According to PET-OMAD-S (machine-learned potential), rhombohedral CaAgIn₂ [R3m] (remark: without LO-TO splitting) has a highest zone-center phonon frequency of 173 cm-1.

According to PBEsol, orthorhombic Ti₂Cr [Cmcm] (remark: without LO-TO splitting) has a highest zone-center phonon frequency of 272 cm-1.

According to PBEsol, rhombohedral Ba₂LaRuO₆ [R3̄] (ε = +2% along [112̄0], all other strain components zero) (remark: not the ground state; without LO-TO splitting) has a highest zone-center phonon frequency of 710 cm-1.

At the PET-OMat-S (machine-learned potential) level, orthorhombic LuSc₂In₂N₅ [Imm2] (remark: without LO-TO splitting) shows a highest zone-center phonon frequency of 577 cm-1.

According to GFN1-xTB (tight binding), In2Ga3N5 [Imm2] (remark: without LO-TO splitting) has a highest zone-center phonon frequency of 495 cm-1.

At the HISS level, orthorhombic zinc gallate (ZnGa₂O₄) [Cmcm] (remark: without LO-TO splitting) shows a highest zone-center phonon frequency of 709 cm-1. Experimentally, ZnGa2O4 (Fd-3m) has a highest zone-centre phonon of 714 cm⁻¹ (Raman).

At the N12 level, cubic ZrRuTe [F4̄3m] (uniaxial [111] strain of +2.4%) (remark: without LO-TO splitting) shows a highest zone-center phonon frequency of 222 cm-1.

According to PBEsol, tetragonal Ca₄PdZn [P4/mmm] (remark: without LO-TO splitting) has a highest zone-center phonon frequency of 207 cm-1.